Computed values

| compound | symmetry | theory | volume [Å³ per atom] | lab value |
|---|---|---|---|---|
| cesium sulfide | P63/mmc | PBE+D3 | 40.1 | Cs2S (Pnma): volume = 39.93 Å³/atom (diffraction) |